Simulation summary

- monoclinic Au2AlGaGe2Se8 in C2, no. 5: DFT (PBEsol) average volume per atom 24.1 Å³/atom
- monoclinic SrMg2Ti2O7 in Cm, no. 8: DFT (PBEsol) average volume per atom 11.3 Å³/atom
- B3P2As in P3m1: PET-OMat-S (machine-learned potential) average volume per atom 12.5 Å³/atom
- tetragonal HfTi3Mn2 in P4/mmm, no. 123: PET-OMat-S (machine-learned potential) average volume per atom 15.4 Å³/atom
- MnFe3Co in Cmmm: r2SCAN meta-GGA (remark: doubtful) average volume per atom 12.1 Å³/atom
- Sc3Pd2Al4 in P-6: r2SCAN meta-GGA average volume per atom 17.8 Å³/atom
- AgInSe2 in R3m: DFT (PBEsol) average volume per atom 27.4 Å³/atom; vs experiment: AgInSe2 (I-42d): volume = 27.27 Å³/atom (diffraction)
- monoclinic Co2Pd2Ni5 in C2/m, no. 12: r2SCAN meta-GGA average volume per atom 11.7 Å³/atom
- monoclinic Ge5SiC2 in Pm, no. 6: r2SCAN meta-GGA average volume per atom 17.1 Å³/atom
- triclinic Sr2Ni3Pd3Sn in P1, no. 1: BLYP average volume per atom 20.0 Å³/atom
- monoclinic LiAl2Pt3Pd6 in C2/m, no. 12: DFT (PBEsol) average volume per atom 14.2 Å³/atom
- Ni3C in P6322: PET-OMat-S (machine-learned potential) average volume per atom 9.8 Å³/atom
- orthorhombic Al5P3Sb2 in Imm2, no. 44: HSE06 hybrid DFT average volume per atom 23.7 Å³/atom
- monoclinic GaSiP in Cm, no. 8: PET-OMat-S (machine-learned potential) average volume per atom 20.7 Å³/atom
- monoclinic InLaSe3 in P21/m, no. 11: HSE06 hybrid DFT average volume per atom 29.9 Å³/atom
- YCo3Ir2 in P6/mmm: MACE-MPA-0 (machine-learned potential) average volume per atom 15.5 Å³/atom
- rhombohedral Sc2MnMoO6 in R3, no. 146: DFT (PBEsol) (remark: doubtful) average volume per atom 11.3 Å³/atom
- tetragonal Sr3CaS4 in P4/mmm, no. 123: r2SCAN+D3(BJ)-ATM average volume per atom 26.2 Å³/atom
- orthorhombic CeFeGe3 in Fmm2, no. 42: DFT-LDA average volume per atom 17.1 Å³/atom
- triclinic ZrTiZn4Al10 in P-1, no. 2: PET-OMAD-S (machine-learned potential) (remark: doubtful) average volume per atom 16.0 Å³/atom
- triclinic PtNiS4 in P-1, no. 2: rVV10 average volume per atom 17.7 Å³/atom
- tetragonal Cd4HgTe5 in I-4m2, no. 119: DFT (PBEsol) average volume per atom 34.2 Å³/atom
- monoclinic Pb2CdTeSe2 in C2, no. 5: HSE06 hybrid DFT average volume per atom 29.1 Å³/atom
- monoclinic Sr6S5Se in C2/m, no. 12: r2SCAN+rVV10 average volume per atom 27.7 Å³/atom